{"formula": "CsNaOsCl6", "sg": "C2", "xc": "DFT-HSE06", "computed E_g^dir [eV]": 1.68}
{"formula": "hexagonal Mg₃N₂", "sg": "P6₃/mmc, #194", "xc": "DFT-HSE06", "computed E_g^dir [eV]": 2.51, "computed fundamental gap including spin–orbit effects [eV]": 2.50, "measured": "Mg3N2 (Ia-3): band gap = 2.8 eV; Mg3N2 (anti-bixbyite, Ia-3): band gap = 2.8 eV"}
{"formula": "tetragonal Mo₂PuAgO₈", "sg": "I-4, #82", "xc": "DFT-HSE06", "computed E_g^dir [eV]": 2.32}
{"formula": "orthorhombic ZrCu₂K₂Te₄", "sg": "C222, #21", "xc": "DFT-HSE06", "computed E_g^dir [eV]": 1.90, "computed fundamental gap including spin–orbit effects [eV]": 1.72, "computed direct gap E_g,dir with spin-orbit coupling included [eV]": 1.88}